First-principles data

When Mg2Zn3SSe4 (R3m, no. 160) is calculated with mTASK, the calculated smallest direct gap is 3.434 eV.
We ran DFT-HSE06 on AgNCO (R3m, no. 160) and found that its calculated smallest direct gap is 3.181 eV.
When CuAl3P2Te2 (P-4m2, no. 115) is calculated with DFT-HSE06, the calculated smallest direct gap is 1.399 eV, the shear modulus (Hill average) is 34.98 GPa, the Young's modulus (Hill average) is 89.97 GPa, the elastic constant C11 is 128.2 GPa, the elastic constant C12 is 31.62 GPa and the elastic constant C13 is 53.00 GPa.
When Sn3HfSSe7 (Cm, no. 8) is calculated with evGW0@r2SCAN, the calculated smallest direct gap is 1.158 eV.
We ran DD-r2SCANH on carbon dioxide-III (Cmce, no. 64) (+2.4% strain applied along the [100] axis) and found that its calculated smallest direct gap is 12.36 eV.
When C40H42 (P-1, no. 2) is calculated with SCC-DFTB+LJ (tight binding), the calculated smallest direct gap is 1.858 eV. In the lab, C40H42 (P-1) shows an optical gap of 2.47 eV (film, optical absorption onset).
When InGa4P3Sb2 (Imm2) is calculated with DFT-HSE06, the calculated smallest direct gap is 0.773 eV.
We ran r2SCAN0 on Zr3Pt2S7Se3 (P3m1, no. 156) and found that its calculated smallest direct gap is 2.314 eV.